{"formula": "In2BAsSb2", "sg": "I-4m2, #119", "xc": "PET-OMat-S (machine-learned potential)", "ΔEf [eV/atom]": 0.18}
{"formula": "Ti4CN3", "sg": "Pm-3m", "xc": "revPBE", "remark": "doubtful: it includes the strain energy of another functional's geometry", "ΔEf [eV/atom]": -1.58}
{"formula": "TaTi2C2N", "sg": "P-3m1, #164", "xc": "r2SCAN meta-GGA", "remark": "doubtful: it includes the strain energy of another functional's geometry", "ΔEf [eV/atom]": -1.28}
{"formula": "NiAs-type vanadium monophosphide", "xc": "DFT (PBE)", "ΔEf [eV/atom]": -0.83, "experiment": "formation enthalpy = -255.2 kJ/mol, or -1.322 eV/atom (298 K, relative to red phosphorus)"}
{"formula": "cadmium(II) sulfide", "sg": "P63/mmc, #194", "xc": "DFT (PBEsol)", "ΔEf [eV/atom]": -0.51, "experiment": "CdS (ZnS type): formation enthalpy = -162 kJ/mol"}
{"formula": "Cu2AgIr", "sg": "I-4m2, #119", "xc": "DFT (PBEsol)", "ΔEf [eV/atom]": 0.33}
{"formula": "cubic caesium silver antimony chloride", "xc": "PBEsol+D3", "remark": "doubtful: it includes the strain energy of another functional's geometry", "ΔEf [eV/atom]": -1.46}
{"formula": "Zr2TaB6", "sg": "R-3m", "xc": "DFT (PBEsol)", "ΔEf [eV/atom]": -0.97}
{"formula": "NbTi2HfN4", "sg": "P-6m2, #187", "xc": "vdW-DF-cx", "ΔEf [eV/atom]": -1.76}
{"formula": "NiAs-type magnesium selenide", "xc": "DFT (PBEsol)", "ΔEf [eV/atom]": -1.25, "experiment": "MgSe (Fm-3m): formation enthalpy = -293 kJ/mol (powder, tabulated experimental enthalpy)"}
{"formula": "Ag2AuSb", "sg": "P3m1, #156", "xc": "r2SCAN meta-GGA", "ΔEf [eV/atom]": 0.17}
{"formula": "Al6La", "sg": "Pm-3m, #221", "xc": "MS2", "ΔEf [eV/atom]": 0.48}
{"formula": "Cd2MgS3", "sg": "I-4m2, #119", "xc": "PET-OMAD-S (machine-learned potential)", "ΔEf [eV/atom]": -0.90}
{"formula": "TiPtRuNb", "sg": "P4mm, #99", "xc": "DFT (PBEsol)", "ΔEf [eV/atom]": -0.60}
{"formula": "Al3NiAgIr", "sg": "P4mm, #99", "xc": "DFT (PBE)", "ΔEf [eV/atom]": -0.53}
{"formula": "Al3GaP4", "sg": "P-43m", "xc": "DFT (PBEsol)", "ΔEf [eV/atom]": -0.53}